manganese nickel sulfide MnNi₃S₄ (space group P-43m), -2.25% biaxial strain in the (110) plane, other dimensions held | PBEsol | lowest Γ-point phonon frequency excluding acoustic modes (imaginary reported as negative) 115.7 cm^-1
aluminum vanadium oxide AlVO₄ (space group F-43m), -2% biaxial strain in the (001) plane | BLYP+U | strain energy 4.037 meV/atom | ⟨σ∥⟩ (tension positive) -1.486 GPa
HgTe (space group P42/mnm) | PBEsol | average volume per atom 36.5 A^3/atom [lab value: HgTe (F-43m): volume 33.70 Å³/atom (diffraction)]
Nb7W (space group I4/mmm) | HSEsol | computed band gap 0.00 eV
BaHOAt (space group C2/m) | HSE06 | computed band gap 3.99 eV
Heusler MnRh₂Si | HSE06 | ΔEf -0.92 eV/atom
YGaCO (space group R-3m), -3% uniaxial strain along [1-100] | CHGNet 0.3.0 (machine-learned potential) | average volume per atom 13.9 A^3/atom
In2Ga5N6Sb (space group R3m) | PBEsol | ΔEf -0.22 eV/atom
intermetallic Zr₈TaW (space group P-1) | rev-vdW-DF2 (remark: doubtful: it includes the strain energy of another functional's geometry) | ΔEf 0.07 eV/atom
B2 MnPd (space group Pm-3m), +2% biaxial strain in the (110) plane | PBEsol (remark: not the ground state) | lowest Γ-point phonon frequency excluding acoustic modes (imaginary reported as negative) 182.7 cm^-1
intermetallic CaLaCoGa (space group F-43m) | HSE06 (remark: not the ground state; without LO-TO splitting) | highest Γ-point phonon frequency 181 cm^-1
indium selenide InSe (space group C2/m), +1.5% biaxial strain in the (100) plane, other dimensions held | HSE06+D3 (remark: without LO-TO splitting) | highest Γ-point phonon frequency 224 cm^-1 [lab value: unstrained InSe (γ (3R), R3m): highest zone-centre phonon 225 cm⁻¹ (single crystal, A1 nonpolar mode, Raman scattering)]